First-principles data

* CaFeCoC$_2$ (I$\bar{4}$m2, tetragonal): MACE-MPA-0 (machine-learned potential) formation energy per atom -0.12 eV per atom
* CdHg$_2$SeTe$_2$ (Imm2, orthorhombic): Stillinger-Weber (force field) compression modulus 45 GPa
* L12 AgCu3 (Pm-3m), neutral Ag vacancy, 32-atom cell: WC DOS within ~0.4 eV of E$_F$ 0.306 states/eV per atom
* Y$_2$Pt$_2$In$_3$(001) surface (C2/m, monoclinic), 6.8 Å thick film: r2SCAN+SOC DOS within ~0.2 eV of E$_F$ 0.605 states/eV per atom
* CaMgY$_2$Au$_4$ (R$\bar{3}$m, rhombohedral), Zr-on-Ca substitution, site fraction 1/4: rev-vdW-DF2 (remark: doubtful: it includes the strain energy of another functional's geometry) ΔE$_{sub}$ 0.62 eV
* TaNb$_2$WO$_8$ (Imm2, orthorhombic): rev-vdW-DF2 formation energy per atom -2.36 eV per atom
* NbMo$_3$S$_3$Se$_5$ (Cm, monoclinic), Bi-on-S substitution (next to 2 Mo and 1 Nb), site fraction 1/6: DFT-LDA (remark: doubtful: it includes the strain energy of another functional's geometry) ΔE$_{sub}$ 2.57 eV
* Sc4SbTeS2 (P2/m): DFT (r2SCAN) volume per atom 21.3 A^3/atom
* MnFeNi$_2$ (Pmmm, orthorhombic): DFT (PBEsol) (remark: not the ground state) net magnetic moment μ 1.22 μB per atom
* MgCd$_5$Te$_6$ (P$\bar{4}$m2, tetragonal), Sb-on-Te substitution (site 1 of 3), site fraction 1/12: hybrid DFT (HSE06) (remark: doubtful) cell spin magnetic moment 1 Bohr magnetons, maximum site-projected spin moment 0.368 Bohr magnetons
* LaCrF$_6$ (Fm$\bar{3}$m, cubic): optPBE-vdW (remark: doubtful) hole effective mass m$_h$* harmonically averaged over directions 8.778 mₑ
* Lu$_2$Sn$_2$O$_7$ (Fd$\bar{3}$m, cubic), Cd-on-Lu substitution, site fraction 1/8: DFT (r2SCAN) (remark: doubtful: the moment doesn't fit the electron count, so bands are partly filled on this k-mesh) cell spin magnetic moment 0.706 Bohr magnetons, maximum site-projected spin moment 0.056 Bohr magnetons
* FrCsKNbO$_4$ (I$\bar{4}$, tetragonal): TASK m$_e$* 0.64 mₑ
* NaAg2AlF6 (R-3): hybrid DFT (HSE06) calculated largest spacing between adjacent energy levels near the Fermi level 4.433 eV, calculated energy separation between the highest filled and lowest empty states 4.433 eV
* ScCu4P2 (R-3m), (11-20) surface, 9.8 Å film: r2SCAN+rVV10 surface energy 1.48 J/m²
* Ca$_2$AuCuP$_2$ (P$\bar{6}$m2, hexagonal), neutral Au-on-Ca antisite defect, 24-site supercell, all Δμ = 0 relative to the elemental phases: DFT-LDA (remark: doubtful: it includes the strain energy of another functional's geometry) E$_f$ 3.79 eV
* Rb$_2$Se$_2$O$_7$ (C2/c, monoclinic), Cl-on-O substitution (site 1 of 4), site fraction 1/28: DFT (PBEsol) calculated energy separation between the highest filled and lowest empty states 0.740 eV
* HfSnS$_4$ (C2/c, monoclinic), 2D sheet, 2L: WC m$_e$* 0.45 mₑ
* VPd$_6$Cu$_5$ (Cmmm, orthorhombic): DFT (PBEsol) lowest zone-center optical phonon frequency (negative if imaginary) 95.87 cm⁻¹
* BaMgS$_2$, slab cut parallel to the (001) plane, thickness ≈ 9 Å, indices referred to the ordered cell, Sr substituted for the outermost Ba: HSE06+BSE ground-state direct-exciton binding energy 0.819 eV, lowest optically allowed excitonic transition energy 2.671 eV
* ScPtPd2 (P4/mmm), neutral Pd-on-Sc antisite, 32-atom cell: DFT (r2SCAN) mean outward displacement of first-shell atoms from the defect site -0.015 Å, maximum host-atom displacement 0.015 Å
* TiAu2 (I4/mmm), Mg substituting for Ti, 11.1% Mg: DFT (r2SCAN) a 3.440 Å, lattice parameter c 8.565 Å, ⟨d⟩ from the doped site to its 10 NNs 2.830 Å, volumetric strain based on volume per atom 0.123 %
* RbLaMo2O8 (P4/nnc), Ba substituting for Rb, 1 in 4: hybrid DFT (HSE06) calculated largest spacing between adjacent energy levels near the Fermi level 4.937 eV, calculated energy separation between the highest filled and lowest empty states 0.000 eV
* Mg$_2$NbIr(110) surface (F$\bar{4}$3m, cubic), 13.5 Å thick film: r2SCAN+rVV10 (remark: doubtful: it includes the strain energy of another functional's geometry) surface energy 1.95 J/m²
* CoAu$_5$(110) surface (P4/mmm, tetragonal), 8.1 Å thick film: HSE12s (remark: doubtful: the cells may be in different spin or electronic states, so their differences needn't come from the stated change) net magnetic moment μ 0.41 μB per atom
* HfInN$_2$ (P4/nmm, tetragonal): DFT (PBEsol) volume per atom 12.1 A^3/atom
* delafossite ScAgO$_2$(11$\bar{2}$0) surface, 9.6 Å thick film: optB88-vdW calculated electronic band gap 2.09 eV; vs measured: bulk ScAgO2 (R-3m): optical gap 3.8 eV (powder, diffuse reflectance)
* ordered Zr$_{0.25}$Ti$_{0.75}$AuIn$_2$ (I4/mmm, tetragonal): SevenNet-0 (machine-learned potential) isotropic shear modulus μ (Hill approximation) 12.89 GPa, modulus of elasticity (Hill average) 36.89 GPa, highest Γ-point phonon frequency of the simulation cell 180.2 cm⁻¹, formation energy referenced to the P4/mmm phases of TiAuIn$_2$ and ZrAuIn$_2$ 1.001 meV atom⁻¹, ν$_H$ 0.431, longitudinal wave speed c$_L$ in a polycrystal 3.267 km/s
* Co$_2$Hf$_3$Si$_4$ (C2/m, monoclinic): DFT (r2SCAN) DOS within ~0.4 eV of E$_F$ 0.524 states/eV per atom
* Sr$_2$Pd$_2$Ag (P4/mbm, tetragonal): DFT (PBEsol) volume per atom 23.7 A^3/atom
* Sc$_3$Pd$_{12}$Sb (P4/mmm, tetragonal), neutral vacant Sc site (site 2 of 2), 32-site supercell, all Δμ = 0 relative to the elemental phases: r2SCAN+D3(BJ)-ATM+SOC (remark: doubtful: it includes the strain energy of another functional's geometry) E$_f$ 5.23 eV
* Y2CoNiB2N2 (P-4m2), neutral Co-on-N antisite, 32-atom cell: DFT (r2SCAN) mean outward displacement of first-shell atoms from the defect site 0.887 Å, maximum host-atom displacement 0.887 Å